We ran PBE on LiNO₃ in R3̄c, #167 (remark: without LO-TO splitting) and found that its highest optical phonon frequency at Γ is 1367 cm^-1. Experimentally, it has a highest zone-centre phonon of 1385 cm⁻¹ (single crystal, polarized Raman spectroscopy).
We ran r2SCAN on B2 MgAg and found that its cell volume per atom is 18.1 Å³ per atom. In the lab, it shows a volume of 16.85 Å³/atom (diffraction).
When dhcp Al in P6₃/mmc, #194 (initial structure: P63/mmc) is calculated with r2SCAN, the N(E) within ~0.2 eV of EF is 0.363 states/eV per atom and the energy relative to fcc is 17.79 meV per atom.
We ran HSE06 on tetragonal Ruddlesden-Popper Sr₃Hf₂O₇ and found that its calculated band-gap energy is 5.17 eV.